TASK predicts that rutile GeO2 [P42/mnm] (+0.75% uniaxial strain along [110]) has a calculated band gap of 2.52 eV. Experimentally, unstrained GeO2 (rutile, P42/mnm) has a band gap of 4.68 eV (10 K, optical absorption).

HSE06@PBE gives YAl₃O₆ [R3, rhombohedral] (-1.2% strain applied along the [0001] axis) a calculated band gap of 7.01 eV.